Within r2SCAN0, rhombohedral Bi₂SeTe₂ [R3m, No. 160] is found to have a calculated minimum direct band gap of 1.485 eV. Experiment gives Bi2SeTe2 (kawazulite, rhombohedral tetradymite-type, R-3m) a band gap of 0.3 eV (single crystal, 295 K, infrared reflectance with Kramers-Kronig analysis).
Within HSE06@PBE, defect chalcopyrite HgGa2Se4 [I-4] (-1% biaxial strain in the (110) plane) is found to have a calculated minimum direct band gap of 1.752 eV. When unstrained HgGa2Se4 (thiogallate, I-4) is measured, the smallest direct gap is 1.95 eV (300 K, optical).
monoclinic ordered In₀.₅Ga₀.₅P [Cm, No. 8] (+1.5% uniaxial deformation along [100], cell otherwise fixed) was studied in PBE, where its calculated minimum direct band gap equals 0.606 eV. In experiments on unstrained In0.5Ga0.5P (alloy, F-43m), the band gap is 1.9 eV (298 K, direct, random alloy (disordered Ga/In)).
tetragonal BaPbSn₂O₆ [P4/mmm, No. 123] (P = 5 GPa) was studied in PBE, where its calculated minimum direct band gap equals 2.230 eV.
monoclinic ordered SnS₀.₂₅Se₀.₇₅ [Pm, No. 6] was studied in GLLB-SC, where its calculated minimum direct band gap equals 1.335 eV. Experimentally, SnS0.25Se0.75 (alloy, Pnma) has a band gap of 0.99 eV (77 K).
Within PBE0@PBE, trigonal ordered GaP₀.₅As₀.₅ [P3m1, No. 156] (+1.5% (0001) biaxial strain) is found to have a calculated minimum direct band gap of 2.034 eV. Experimentally, GaP0.5As0.5 (alloy, F-43m) has a smallest direct gap of 2.04 eV (polycrystal, 1e+17 carriers per cm³, 300 K, electroreflectance).
Within PBEsol, tetragonal InBP₂ [P4̄m2, No. 115] (+3% biaxial strain parallel to (001), zero out-of-plane strain) is found to have a calculated minimum direct band gap of 0.496 eV.
Within HSE06@PBE, a 2D slab of thallium gallium disulfide (TlGaS₂) (biaxial strain ε_∥ = +2%) is found to have a calculated minimum direct band gap of 1.973 eV.
Within PBE0@PBE, monoclinic ordered In₀.₅Al₀.₅Se [Cm, No. 8] (uniaxial [100] strain of +2%) is found to have a calculated minimum direct band gap of 2.225 eV.
Within GW (G₀W₀@PBE), hexagonal InScO₃ [P6₃/mmc, No. 194] is found to have a calculated minimum direct band gap of 3.590 eV.
Within PBE+D3(BJ), trigonal HfZrTi₂S₈ [P3m1, No. 156] (remark: doubtful: the gap is so narrow that the bands may be crossed or inverted) is found to have a calculated minimum direct band gap of 0.285 eV.
Within PW91, rhombohedral ordered In₀.₅Al₁.₅O₃ [R3, No. 146] (in the GaAl₃O₆ lattice) is found to have a calculated minimum direct band gap of 4.080 eV.